compound & space group & experimental value & theory & volume [Å³/atom] \\
\hline
lutetium nickel borocarbide & I4/mmm & - & r2SCAN+rVV10 & 10.3 \\
zinc hexathiohypodiphosphate & C2/m & - & DFT-HSE06 & 23.5 \\
LuNiSi3 & Cmmm & - & rVV10 & 16.1 \\
marcasite-type osmium diantimonide & - & volume = 21.24 Å³/atom (298 K, diffraction) & optB88-vdW & 22.2 \\